DFT results

According to the RPA on formation and cohesion (on r2SCAN's orbitals), Re₂SeS₃ (space group P1̄, #2) has a cohesive energy by the RPA of 4.96 eV per atom and a formation energy by the RPA of -0.58 eV per atom.
According to derived from diffusion Monte Carlo on cohesion (with LDA's fixed nodes) and from the RPA on formation and cohesion (on r2SCAN's orbitals), SbSiTe₃ (space group R3̄, #148) has a shortfall of the RPA's cohesive energy of 0.11 eV per atom.
According to DFT (r2SCAN), LiScF₄ (space group Pbcn, #60) has a bulk modulus of 76 GPa.
At the DFT (r2SCAN) level, Tb₄Rh₇Sb₆ (space group Im3̄m, #229) shows a density of 10.33 g/cm³, an energy above competing phases of -37 meV/atom and a states at Fermi level of 0.47 per eV per atom.
At the r2SCAN+rVV10 level, a (001)-oriented La₃SbN₂ surface (space group Pmmn, #59) shows a surface energy of 0.9 J/m².
At the DFT (r2SCAN) level, CoCu₈ (space group P3̄m1, #164) (remark: the magnetic order is undecided) shows a magnetic moment of 0.2 μB per atom.
According to DFT (r2SCAN), LaPdSn₂ (space group Cmcm, #63) has a magnetic moment of 0.0 μB per atom.
At the DFT (r2SCAN) level, LaNiGe3 (space group Cmmm) shows a density of 7.12 g/cm³, an energy above competing phases of 18 meV/atom, a cohesive energy of 4.67 eV/atom and a states at Fermi level of 0.29 per eV per atom.
According to DFT (r2SCAN), Co₂Ga₂Ge (space group P3̄m1, #164) has a shear modulus of 82 GPa and a Young's modulus of 210 GPa.
In experiments on Ti3O5 (C2/m), the volume is 10.93 Å³/atom (diffraction). At the DFT (r2SCAN) level, Ti₃O₅ (space group C2/m, #12) shows a volume of 11 Å³ per atom.
At the hybrid DFT (HSE06) level, Sr₂La₂Cr₃MoO₁₂ (space group C2/m, #12) shows a calculated least direct gap of 1.47 eV.
At the DFT (r2SCAN) level, Hf₂CuN (space group Cmcm, #63) shows a shear modulus of 84 GPa and a Young's modulus of 218 GPa.
At the DFT (r2SCAN) level, the (221) surface of Ta4NiGa (space group P4/mcc) (no spin) shows a surface energy of 2.9 J/m².
According to DFT (r2SCAN), TbFe₄Al₈ (space group I4/mmm, #139) has a formation energy of -0.4 eV per atom.
At the DFT (r2SCAN) level, a (010)-oriented KAsO₂ surface (space group Cc, #9) shows a surface energy of 0.2 J/m².
According to DFT (r2SCAN), Sc₂SnSb (space group Cmcm, #63) has a phonon-limited resistivity at 300 K of 38 μΩ cm.